| Compound | Space group | expt. | Theory | Result |
|---|---|---|---|---|
| almandine garnet Al2Fe3Si3O12 | - | a = 11.526 Å (almandine) | DFT (LDA) | lattice parameter a 11.355 Å |
| InO3H3 | R-3 | - | vdW-DF-cx | lattice parameter a 11.291 Å; c-axis length 6.842 Å |
| NaInTe2O6 | Pbca | a = 8.265, b = 13.568, c = 10.673 Å (298 K, diffraction, on the paper's own axes) | PBE0 | lattice parameter a 8.338 Å; unit-cell parameter b 13.665 Å; c-axis length 10.662 Å |
| luberoite (Pt5Se4) | - | a = 6.577, b = 4.61, c = 11.122 Å (X-ray diffraction, on the paper's own axes) | r2SCAN-L | lattice parameter a 6.669 Å; unit-cell parameter b 4.682 Å; c-axis length 11.333 Å; β angle 101.52 degrees |